Calculated properties

We ran DFT-HSE06 on Al2BiLaO6 (P42/mcm) and found that its calculated band gap is 4.00 eV.

We ran DFT-PBEsol on the perovskite RuCaO3(100) surface (11.1 Å film) and found that its calculated band gap is 0.00 eV. In experiments on bulk RuCaO3 (Pnma), the band gap is 0 eV (a metal, no gap).

When orthorhombic ZnSiN2 (Pna21) is calculated with DFT-HSE06, the calculated band gap is 4.67 eV.

When a sheet of AlIn2GaSe4 is calculated with DFT-HSE06, the calculated band gap is 2.43 eV.

When the trigonal Te(0001) surface (P3121) (9.9 Å film) is calculated with HSE03, the calculated band gap is 0.00 eV. Experimentally, bulk Te (hexagonal, P3121) has a band gap of 0.33 eV.

When Ba2CeSnO6 (P4/mmm) is calculated with HSEsol, the calculated band gap is 4.29 eV.

When ZrTe2 (P-3m1) is calculated with optB88-vdW, the calculated band gap is 0.00 eV.

We ran PBE0@PBE on the ordered Sr0.5Ca0.5S0.5Te0.5(11-20) surface (R3m) (8.8 Å film) and found that its calculated band gap is 3.49 eV.

We ran DFT-HSE06 on SiGe5C6 (P31m) and found that its calculated band gap is 1.28 eV.

When YLu2ScO6 (R3) is calculated with DFT-PBEsol, the calculated band gap is 4.07 eV.

We ran HSE06+D4 on Mg2CaN2 (P-3m1) and found that its calculated band gap is 3.06 eV. Experimentally, it has a band gap of 3.25 eV (powder, optical reflectance).

When In2Te5 (I4/m) is calculated with DFT-HSE06, the calculated band gap is 1.47 eV.

When a sheet of ordered BiSbSe1.5Te1.5 (Pm) (2 layers) is calculated with HSE06@PBE, the calculated band gap is 0.61 eV.

When ordered In0.5Ga0.5Se0.5Te0.5 (R3m) is calculated with HSE06@PBE, the calculated band gap is 0.86 eV.

When a (001) film of Cu (about 7 Å thick, with Al for the outermost Cu) is calculated with DFT-PBEsol, the calculated band gap is 0.00 eV.

We ran DFT-PBE on a (100)-oriented surface of rutile (TiO2) (9.3 Å film) and found that its calculated band gap is 2.40 eV. As measured, bulk TiO2 (rutile, P42/mnm) has a band gap of 3.03 eV.

When the (010) surface of Sr2ZnWO6 (P21/c) (8.4 Å film) is calculated with DFT-PBE, the calculated band gap is 2.42 eV.

When ordered LiTa0.5Nb0.5O3 (R3) is calculated with mBJ, the calculated band gap is 4.32 eV.

When ordered In0.5Al0.5P0.5As0.5 (P3m1) is calculated with HSE03, the calculated band gap is 1.25 eV.

We ran HSE06@PBE on InSbSTe2 (R3m) and found that its calculated band gap is 0.46 eV.

When Janus SnSSe is calculated with HSE06@PBE, the calculated band gap is 1.41 eV. Experiment gives SnSSe (alloy, P-3m1) a band gap of 1.59 eV (nanostructure, diffuse reflectance).

We ran PBE+D3(BJ) on a sheet of Ga2TeSe (P3m1) (4 layers) and found that its calculated band gap is 0.36 eV. In experiments on GaTe0.5Se0.5 (alloy, monoclinic, C2/m), the band gap is 1.8 eV (nanostructure, photoluminescence).

When a sheet of ZrS2 (P-3m1) (5 layers) is calculated with DFT (LDA), the calculated band gap is 0.66 eV. Experimentally, bulk ZrS2 (C6, P-3m1) has a band gap of 1.68 eV (indirect).

We ran DFT-PBEsol on the ordered Si0.5Ge0.25Sn0.25(11-20) surface (R3m) (8.1 Å film, hydrogen-capped) and found that its calculated band gap is 1.03 eV.